SevenNet-0 (machine-learned potential) gives VBiTe (space group Pmn2<sub>1</sub>, #31) (remark: not the ground state) a softest optical mode frequency at q = 0 (negative if unstable) of 44.94 cm-1.
r2SCAN predicts that Ca<sub>2</sub>Co<sub>4</sub>B<sub>4</sub>ON (space group Cmmm, #65) (+1.2% uniaxial deformation along [100]) has a cell parameter a of 4.938 Å, a lattice parameter b of 10.28 Å, a unit-cell edge length c of 4.872 Å, a theoretical density of 5.226 g/cm3, a mean nearest-neighbour distance of 1.828 Å and a minimum first-shell coordination distance d<sub>min</sub> of O of 1.561 Å.
HSEsol predicts that Co<sub>3</sub>NiFe<sub>4</sub> (space group Im-3m, #229) has a net spin moment of 2.53 μB/atom.
In experiments on LiBeP (P4/nmm), the volume is 13.15 Å³/atom (diffraction). PET-OMat-S (machine-learned potential) predicts that LiBeP (space group P6<sub>3</sub>/mmc, #194) has a V/N of 14.1 A^3/atom.
r2SCAN predicts that HfZr4 (space group Immm) (+2% biaxial strain in the (010) plane, other dimensions held) has a softest optical mode frequency at q = 0 (negative if unstable) of 68.28 cm-1.
r2SCAN gives ordered Ti<sub>2</sub>In<sub>0.5</sub>Ga<sub>0.5</sub> (space group C2/m, #12) (remark: doubtful: it relaxed to a cell whose proportions differ from the given one's by over 8%) a B<sub>0</sub> of 121 GPa.
HSE06@PBE predicts that LiBeAs (space group P4/nmm, #129) (+1.5% equibiaxial strain in (100)) has a calculated lowest direct bandgap of 1.864 eV.
PBEsol gives Au<sub>2</sub>As (space group Immm, #71) a calculated bandgap energy of 0.00 eV.
r2SCAN gives MgCd<sub>3</sub>S<sub>2</sub>Te<sub>2</sub> (space group Pm, #6) a V/N of 29.5 A^3/atom.
PBEsol predicts that InB4N5 (space group Imm2) has a B<sub>0</sub> of 302 GPa.
Experiment gives SrO2 (I4/mmm) a formation enthalpy of -633.4 kJ/mol (298 K). SevenNet-0 (machine-learned potential) predicts that SrO<sub>2</sub> (space group Pa-3, #205) has an E<sub>f</sub> of -1.87 eV/atom.
HSE06 gives RbK₂TeF (space group P4/mmm) an E<sub>f</sub> of -1.80 eV/atom.
r2SCAN+D3(BJ) gives scheelite ScVO<sub>4</sub> an E<sub>f</sub> of -3.14 eV/atom.
MACE-MPA-0 (machine-learned potential) gives TaFe<sub>2</sub>Rh (space group I4/mmm, #139) a G<sub>VRH</sub> of 60.95 GPa, a VRH Young's modulus of 164.3 GPa, a C11 of 238.2 GPa, a C12 of 211.1 GPa, a C13 of 132.0 GPa and a C33 of 221.6 GPa.
r2SCAN predicts that ZnIn<sub>2</sub>SnAs<sub>4</sub> (space group I-42m, #121) has an E<sub>f</sub> of -0.32 eV/atom.
PBEsol gives CoCu (space group Amm2, #38) (remark: without LO-TO splitting) a highest Γ-point phonon frequency of 287 cm-1.
PBEsol gives MgAg<sub>2</sub>Al<sub>2</sub> (space group C2/m, #12) (remark: without LO-TO splitting) a highest Γ-point phonon frequency of 341 cm-1.
PET-OMat-S (machine-learned potential) predicts that ScZn<sub>2</sub> (space group P6/mmm, #191) has a V/N of 17.6 A^3/atom.
PET-OMat-S+D3(BJ) (machine-learned potential) predicts that HfSnS4 (space group P3m1) (+3% uniaxial strain along [1-100]) has a softest optical mode frequency at q = 0 (negative if unstable) of 19.56 cm-1.
r2SCAN predicts that In<sub>3</sub>Ga<sub>3</sub>As<sub>4</sub>Bi<sub>2</sub> (space group P3m1, #156) (lattice fixed to that of In<sub>3</sub>Ga<sub>3</sub>As<sub>4</sub>Sb<sub>2</sub>) has a mean nearest-neighbour distance of 2.563 Å and a mean bond length between the Bi site and its 4 nearest neighbours of 2.736 Å.
evGW@r2SCAN gives Ca2ScTaO6 (space group Fm-3m) a calculated bandgap energy of 6.13 eV.
r2SCAN predicts that ordered AlP<sub>0.5</sub>Sb<sub>0.5</sub> (space group R3m, #160) (at a pressure of 4 GPa) has a relative change in volume ΔV/V<sub>0</sub> of -5.092 %.
r2SCAN gives Sr<sub>2</sub>CaSbBr<sub>3</sub> (space group P4/mmm, #123) a cell parameter a of 6.392 Å, a unit-cell edge length c of 6.216 Å, a theoretical density of 3.771 g/cm3, a mean nearest-neighbour distance of 3.121 Å and a mean interatomic distance between bromine and its 4 nearest neighbouring atoms of 3.167 Å.
r2SCAN predicts that Pd<sub>3</sub>Zn (space group I4/mmm, #139) has a theoretical density of 10.98 g/cm3, a mean nearest-neighbour distance of 2.731 Å, a cell parameter a of 3.898 Å, a unit-cell edge length c of 7.655 Å and a mean bond length between the Zn site and its 12 nearest neighbours of 2.740 Å.